First-principles data

HfIrGe (space group P-62m)
functional: DFT (PBEsol)
average volume per atom: 16.1 A^3/atom

MoSI (space group C2/m)
functional: r²SCAN+rVV10
enthalpy of formation: -0.51 eV per atom

MnV5O6 (space group Pmmm)
functional: r²SCAN+U
mass density: 5.48 g/cm³
E_compound − E_competing phases: 27 meV atom⁻¹

K2BaTl6 (space group P63/m)
functional: DFT (r2SCAN)
average volume per atom: 33.8 A^3/atom

Lu2AuO2F3 (space group R-3m)
functional: DFT (r2SCAN)
mass density: 9.01 g/cm³
E_compound − E_competing phases: 141 meV atom⁻¹
cohesive energy Ec: 5.87 eV per atom

KSbS2 (space group C2/c)
functional: HSE06+D3
calculated Eg: 2.06 eV
measured: band gap 1.67 eV (polycrystal, 300 K, database entry flagged as not calculated)

Ba2(BO3)(NO3) (space group Pmmn)
functional: DFT (r2SCAN)
magnetization M: 0.00 μB per atom

alpha-Cu2As2O7
functional: DFT (r2SCAN)
remark: the crystal is unstable
decomposition energy per O2 released: 2.26 eV per molecule